PtGeSe [Pca21, orthorhombic]; HSE06; theoretical direct band gap: 1.55 eV; mass density: 10.48 g/cm³; energy relative to the most stable decomposition products: -172 meV per atom [expt.: density = 10.52 g/cm³ (orthorhombic, X-ray density)]
BaBiPo2Te [P4/nmm, tetragonal]; r2SCAN+rVV10; magnetic moment: 0.0 μ_B/atom
monoclinic lanthanum vanadate; HSE06; theoretical E_g: 5.2 eV [expt.: band gap = 3.5 eV (monoclinic monazite, powder)]
ThTe (thorium monotelluride) [P-6m2, hexagonal]; r2SCAN+rVV10; spin polarization P of the electric current (P < 0 for minority spin): 0.0 %